DFT results

Task: estimate the G0W0@r²SCAN result for Na2TiO3 [C2/c].
Answer: smallest vertical quasi-particle gap at the G₀W₀ level with an r²SCAN reference 5.66 eV and r2SCAN-based G0W0 direct–fundamental gap difference 0.06 eV

Q: What does G0W0@r²SCAN give for CuLi5O3 [Cmme, orthorhombic] (start: r²SCAN)?
A: The smallest vertical quasi-particle gap at the G₀W₀ level with an r²SCAN reference is 3.10 eV and the r2SCAN-based G0W0 direct–fundamental gap difference is 0.00 eV.

Q: What does G0W0@r²SCAN give for Ca2NH [Fd-3m, cubic]?
A: The smallest vertical quasi-particle gap at the G₀W₀ level with an r²SCAN reference is 2.91 eV and the r2SCAN-based G0W0 direct–fundamental gap difference is 0.03 eV.

Q: What does G0W0@r²SCAN give for Si4BC4S [P3m1, trigonal] (start: r²SCAN)?
A: The smallest vertical quasi-particle gap at the G₀W₀ level with an r²SCAN reference is 4.74 eV and the r2SCAN-based G0W0 direct–fundamental gap difference is 1.58 eV.

Measurements on InP (P63mc) find a band gap of 1.42 eV (nanostructure, 300 K, photoluminescence).
Task: estimate the G0W0@r²SCAN result for wurtzite InP [P63mc] (start: r²SCAN).
Answer: smallest vertical quasi-particle gap at the G₀W₀ level with an r²SCAN reference 1.46 eV and r2SCAN-based G0W0 direct–fundamental gap difference 0.00 eV

Q: What does G0W0@r²SCAN give for TaAgCs2S4 [C2, monoclinic] (start: r²SCAN)?
A: The smallest vertical quasi-particle gap at the G₀W₀ level with an r²SCAN reference is 4.24 eV and the r2SCAN-based G0W0 direct–fundamental gap difference is 0.09 eV.

Task: estimate the G0W0@r²SCAN result for NbNaSe2 [P6_3/mmc, hexagonal] (start: r²SCAN).
Answer: smallest vertical quasi-particle gap at the G₀W₀ level with an r²SCAN reference 1.62 eV and r2SCAN-based G0W0 direct–fundamental gap difference 0.62 eV

Task: estimate the G0W0@r²SCAN result for CdB2O4 [Ama2, orthorhombic] (start: r²SCAN).
Answer: smallest vertical quasi-particle gap at the G₀W₀ level with an r²SCAN reference 6.36 eV and r2SCAN-based G0W0 direct–fundamental gap difference 0.16 eV

Task: estimate the G0W0@r²SCAN result for NbMgCsO4 [F-43m, cubic].
Answer: smallest vertical quasi-particle gap at the G₀W₀ level with an r²SCAN reference 6.61 eV and r2SCAN-based G0W0 direct–fundamental gap difference 0.04 eV

In experiments on AlAs (F-43m), the smallest direct gap is 3.1 eV (300 K, at Gamma).
Task: estimate the G0W0@r²SCAN result for zinc-blende AlAs [F-43m] (start: r²SCAN).
Answer: smallest vertical quasi-particle gap at the G₀W₀ level with an r²SCAN reference 3.29 eV and r2SCAN-based G0W0 direct–fundamental gap difference 0.78 eV

As measured, In2Se3 (R3m) has a band gap of 1.25 eV (alpha (3R), rhombohedral layered, 300 K, scanning tunnelling spectroscopy).
Q: What does G0W0@r²SCAN give for In2Se3 [R3m, rhombohedral]?
A: The smallest vertical quasi-particle gap at the G₀W₀ level with an r²SCAN reference is 1.64 eV and the r2SCAN-based G0W0 direct–fundamental gap difference is 0.12 eV.

Task: estimate the G0W0@r²SCAN result for LaSeS [C2/m, monoclinic] (start: r²SCAN).
Answer: smallest vertical quasi-particle gap at the G₀W₀ level with an r²SCAN reference 2.91 eV and r2SCAN-based G0W0 direct–fundamental gap difference 0.25 eV